MnFeAu₂ (space group Pmmm) | DFT-PBEsol | DOS near E_F (about ±0.4 eV): 0.899 states/eV per atom | largest atomic spin magnetic moment: 3.704 Bohr magnetons
yttrium niobate (space group Cmmm) | DFT-PBE | hole eff. mass (directional harmonic avg.): 2.374 mₑ
ordered VSe₁.₅Te₀.₅, 2D slab, +2.4% biaxial strain in its plane | DFT-r2SCAN | magnetic moment: 0.33 μB/atom
ordered ZnS₀.₅Se₀.₅ (space group P-4m2), +2.25% biaxial strain in the (001) plane | DFT-r2SCAN | cell volume per atom: 21.4 A^3/atom
LiCaTiH₆ (space group F-43m) | DFT-PBE | largest atomic spin magnetic moment: 0.494 Bohr magnetons
bismuth tantalate (space group Pbcn) | DFT-PBE | crystal density: 8.596 g/cm^3 | average nearest-neighbor distance ⟨d_NN⟩: 2.019 Å | cell parameter a: 5.258 Å | lattice parameter b: 12.78 Å | cell length c: 5.219 Å | average of the 4 shortest interatomic distances from the Ta site: 1.956 Å; vs lab value: BiTaO4 (phase not stated): density = 9.149 g/cm³ (from XRD lattice parameters)
ordered Cd₀.₅Hg₀.₅Te (space group P-4m2) | DFT-PBE | cell volume per atom: 37.1 A^3/atom
ZrGeSiN₄ (space group Cm) | optB88-vdW | cell volume per atom: 11.4 A^3/atom
InGaScAlO₆ (space group R3), -1% uniaxial strain along [0001] | CHGNet 0.3.0 (machine-learned potential) | energy relative to the unstrained structure: 0.573 meV/atom | uniaxial stress (tension positive): -1.671 GPa
MoCrO5S (space group Pm), -1.5% biaxial strain in the (001) plane | DFT (LDA) (remark: doubtful: it relaxed to a cell whose proportions differ from the given one's by over 8%) | calculated VBM–CBM gap: 0.70 eV
GaScO₃ (space group R32) | PBEsol0 | calculated VBM–CBM gap: 6.32 eV
Co4HfZrSi4 (space group Cmmm) | PET-OMat-S (machine-learned potential) (remark: without LO-TO splitting) | highest optical phonon frequency at Γ: 499 1/cm
NaNi2AgF7 (space group C2/c) | PBE+U | cell parameter a: 12.58 Å | lattice parameter b: 7.336 Å | cell length c: 7.288 Å | cell angle beta (conventional cell): 123.2 °
silver gallium telluride (space group I4/mcm) | DFT (LDA) | calculated VBM–CBM gap: 0.00 eV; vs lab value: AgGaTe2 (chalcopyrite, I-42d): band gap = 1.32 eV (direct)
Ga₂AlP₃ (space group P3m1), -2.4% uniaxial strain along [1-100] | DFT-PBE | energy relative to the unstrained structure: 4.877 meV/atom | uniaxial stress (tension positive): -3.047 GPa
4H-strontium manganite (space group P6₃/mmc) | DFT-PBEsol (remark: not the ground state) | largest atomic spin magnetic moment: 2.637 Bohr magnetons; vs lab value: SrMnO3 (Pm-3m): ordered moment = 2.6 μB (for Mn, 77 K, neutron diffraction)